DFT results

| Crystal | Space group | Case | Theory | Result | expt. |
|---|---|---|---|---|---|
| Rh$_{4}$FeCu$_{3}$O$_{9}$ | #187 | - | r²SCAN+U | stabilization energy of the most stable spin configuration found, collinear or not, relative to the trial's own configuration 26.8 meV per magnetic atom; energy lowering due to spin noncollinearity with the structure frozen 26.6 meV per magnetic atom; energy gain of noncollinear order over the lowest collinear state 22.9 meV per magnetic atom | - |
| SnHfSe$_{3}$ | #62 | - | r2SCAN | bulk modulus B 20 GPa | - |
| andalusite-type Al$_{2}$GeO$_{5}$ | - | - | derived from the RPA on the volume (on r²SCAN's orbitals) | ρ$_{RPA}$ 3.77 g/cm3 | - |
| V$_{2}$AlO$_{4}$ | #109 | - | HSE06 | average altermagnetic spin splitting (HSE06) 0.079 eV | - |
| ZrFe$_{2}$O$_{4}$ | #82 | - | r2SCAN | shear modulus 57 GPa; Young's modulus 156 GPa | - |
| MoLa$_{3}$As$_{5}$ | #100 | - | r²SCAN+rVV10 | volume per atom 25 A^3/atom | - |
| La$_{2}$I$_{3}$Br$_{2}$ | #11 | - | HSE06 | calculated min. direct gap 0.95 eV; calculated E$_{gap}$ with SO coupling 0.87 eV | - |
| ScFeSb$_{2}$O$_{6}$ | #14 | - | r²SCAN+U+rVV10 | highest magnetic moment on any atom 4.00 μ_B; magnetisation μ$_{0M}$ 0.00 T; energy of the lowest non-ferromagnetic order relative to the ferromagnetic state -9 meV per magnetic atom | - |
| Zn$_{2}$IrSb | #14 | - | r²SCAN+rVV10 | volume per atom 18 A^3/atom | - |
| SrSi$_{2}$ | #62 | - | HSE06 | calculated E$_{g}$ 1.1 eV | SrSi2 (P4332): band gap = 0.04 eV (polycrystal, electrical transport) |
| YBaGe$_{2}$ | #63 | - | r2SCAN | volume per atom 28 A^3/atom | - |
| Fe$_{5}$O$_{8}$ | #53 | double counting: following, bands: pbesol, kelvin: 600 | PBEsol+DMFT at 600 K | relative spectral weight of the magnetic ions at the poorer edge of that gap 18 % | - |
| SnAu$_{2}$O$_{4}$ | #15 | - | r²SCAN+rVV10 | ΔE$_{f}$ -0.8 eV per atom | - |
| Ir$_{2}$AsO$_{5}$ | #62 | - | r²SCAN+rVV10 | density 9.87 g/cm3; E$_{hull}$ (compound itself excluded from the hull) 120 meV/atom; cohesion energy 5.00 eV per atom; electronic DOS g(E$_{F}$) 0.20 per eV per atom | - |
| GaBa$_{2}$Si$_{2}$O$_{7}$Cl | #100 | - | HSE06 | elastic modulus E at the HSE06 level 131 GPa; shear modulus 51.2 GPa; bulk modulus calculated with the HSE06 hybrid functional 98 GPa; Poisson ratio ν of the polycrystalline aggregate 0.277 | - |
| FeRhIn6 | Pmn21 | (110) surface | PBEsol | surface energy σ 1.1 J m-2 | - |
| BiYO | #129 | - | r²SCAN+rVV10 | volume per atom 21 A^3/atom | - |
| Ti2NbV | Imm2 | - | r2SCAN | net magnetization 0.0 μB/atom | - |
| MnGaSi | I4/mmm | - | r2SCAN | volume per atom 14 A^3/atom | - |
| GeSiN$_{2}$S | #5 | - | r²SCAN+rVV10 | E$_{hull}$ (compound itself excluded from the hull) 68 meV/atom; cohesion energy 5.04 eV per atom | - |
| Mg5SiP2 | P-1 | - | r²SCAN+rVV10 | volume per atom 21 A^3/atom | - |
| alpha-Fe$_{2}$O$_{3}$ | - | - | r²SCAN+U | density 5.23 g/cm3; E$_{hull}$ (compound itself excluded from the hull) -77 meV/atom | density = 5.26 g/cm³ (α (hematite)) |
| Sc$_{2}$Fe$_{2}$Ba$_{3}$As$_{2}$O$_{5}$ | #139 | - | r2SCAN | shear modulus 52 GPa; Young's modulus 131 GPa | - |
| AlY$_{3}$Sb$_{4}$ | #10 | - | r²SCAN+rVV10 | volume per atom 29 A^3/atom | - |